## Ni (nickel)
DFT (PBE) results
near-Fermi-level density of states (DOS, window half-width ≈ 0.2 eV): 1.544 states/eV per atom
⟨v$_{F}$⟩: 3.046 10⁵ m/s
degree of spin polarisation around E$_{F}$: -78.61 %
maximum site-projected spin moment: 0.668 μ_B
experiment: ordered moment = 0.6 μB (for Ni, reduced to saturation at 0 K)

## CaGa$_{2}$ (P6$_{3}$/mmc), (10$\bar{1}$0) slab, 15.3 Å film
DFT (PBEsol) results
near-Fermi-level density of states (DOS, window half-width ≈ 0.2 eV): 0.478 states/eV per atom

## PtAu (R$\bar{3}$m)
DFT (PBE) results
near-Fermi-level density of states (DOS, window half-width ≈ 0.2 eV): 0.565 states/eV per atom
⟨v$_{F}$⟩: 6.697 10⁵ m/s

## ZrTiSi$_{2}$ (Pmn2$_{1}$), (010) slab, 6.7 Å film
PBE+rVV10L results
near-Fermi-level density of states (DOS, window half-width ≈ 0.2 eV): 0.582 states/eV per atom

## CuPt-ordered Ga$_{2}$AsSb (R3m), (11$\bar{2}$0) slab, 6.3 Å film
DFT-LDA results
remark: doubtful
near-Fermi-level density of states (DOS, window half-width ≈ 0.2 eV): 0.080 states/eV per atom

## SrCd (Pm$\bar{3}$m), (110) slab, 16.9 Å film
r2SCAN+D3(BJ) results
near-Fermi-level density of states (DOS, window half-width ≈ 0.2 eV): 0.831 states/eV per atom

## L10 MnGa (P4/mmm), (110) slab, 15.3 Å film
DFT (PBE) results
near-Fermi-level density of states (DOS, window half-width ≈ 0.2 eV): 0.589 states/eV per atom
degree of spin polarisation around E$_{F}$: -22.25 %
maximum site-projected spin moment: 3.264 μ_B

## nickeline (nickel arsenide)
r2SCAN+rVV10 results
near-Fermi-level density of states (DOS, window half-width ≈ 0.2 eV): 0.477 states/eV per atom
⟨v$_{F}$⟩: 6.519 10⁵ m/s